Computed values

PBE+U run on Mg2GdCu9 (space group P6_3/mmc) finished: a = 5.048 Å, c = 16.23 Å [experiment: a = 5.02, c = 16.21 Å (hexagonal, ordered CeNi3-derived, 300 K, powder x-ray diffraction)]
PBEsol run on half-Heusler HoNiSb finished: ΔEf = -0.84 eV/atom
r²SCAN run on Mg3ZnS4 (space group C2/m), -1.2% biaxial strain in the (010) plane finished: maximum distance from Zn to its first-shell neighbors = 2.550 Å, out-of-plane strain ε⊥ for the (010) orientation = 0.721 %
AM05 run on ScAl2N3 (space group P6_3mc) finished: orientationally averaged effective hole mass (harmonic average) = 2.019 mₑ
SevenNet-0+D3(BJ) (machine-learned potential) run on BaSrZrTiO6 (space group P4_2/m) finished: atomic volume = 13.6 Å³/atom
PBE run on HfSnGe2O8 (space group Cmmm) finished: atomic volume = 11.3 Å³/atom
PBEsol run on ScTaO4 (space group P21), +4.5% biaxial strain in the (100) plane finished: maximum distance from Ta to its first-shell neighbors = 2.275 Å, out-of-plane strain ε⊥ for the (100) orientation = -3.022 %
MACE-MPA-0 (machine-learned potential) run on HfTiN2 (space group P-6m2) finished: ΔEf = -1.73 eV/atom
LDA run on Ca (space group I4/mmm) finished: calculated electronic band gap = 0.00 eV [experiment: Ca (phase not stated): band gap = 0 eV (metallic, no gap)]
PBEsol run on Sc2GaN3 (space group P-3m1), on the lattice of Sc2InN3 (remark: without LO-TO splitting) finished: ω_max(Γ) = 580 cm-1
PBEsol run on cubic perovskite RbMnF3, +1% biaxial strain in the (001) plane finished: net magnetic moment μ = 0.00 μ_B/atom
MACE-MPA-0 (machine-learned potential) run on CoAuSi2 (space group Pmn2_1) (remark: without LO-TO splitting) finished: ω_max(Γ) = 356 cm-1
PET-OMat-S (machine-learned potential) run on NiO, nanosheet, -1% biaxial strain in its plane finished: softest optical mode frequency at q = 0 (negative if unstable) = 251.4 cm-1
MACE-MPA-0 (machine-learned potential) run on InGaPAs (space group R3m) finished: atomic volume = 25.2 Å³/atom
PBEsol run on LaBiFe2O6 (space group R32), -2.4% biaxial strain in the (0001) plane, other dimensions held (remark: doubtful) finished: strain energy Es = 16.56 meV/atom
PBEsol run on Tl3InGa2C3 (space group P-62m) finished: atomic volume = 18.7 Å³/atom
PBE run on TaSbO5 (space group I4mm) (remark: doubtful) finished: orientationally averaged effective hole mass (harmonic average) = 1.491 mₑ
PBE run on MgAg2In (space group Fm-3m) finished: atomic volume = 19.3 Å³/atom
HSE06@PBE run on TlCl (space group Fm-3m), +0.75% shear strain between [110] and [001] finished: calculated electronic band gap = 3.22 eV [experiment: unstrained TlCl (Pm-3m): band gap = 3.22 eV (indirect)]
LDA run on anatase-type ZrO2 (space group I4_1/amd) finished: atomic volume = 14.0 Å³/atom [experiment: ZrO2 (P21/c): volume = 11.72 Å³/atom (diffraction)]
PBEsol run on CaCoO2 (space group P4/mmm) finished: crystallographic density Dx = 4.880 g/cm³, nearest-neighbor distance averaged over all atoms = 2.016 Å, a = 3.737 Å, c = 3.192 Å, mean distance between the cobalt site and the 4 closest atoms = 1.869 Å
PBEsol run on InAlO3 (space group R3c), +3% biaxial strain in the (11-20) plane finished: out-of-plane strain ε⊥ for the (11-20) orientation = -2.010 %
PET-OMat-S (machine-learned potential) run on Au2CuIn3Sn6 (space group P3m1) (remark: without LO-TO splitting) finished: ω_max(Γ) = 162 cm-1
PET-OMAD-S (machine-learned potential) run on Pb3SnSeTe3 (space group P4/mmm) (remark: without LO-TO splitting) finished: ω_max(Γ) = 116 cm-1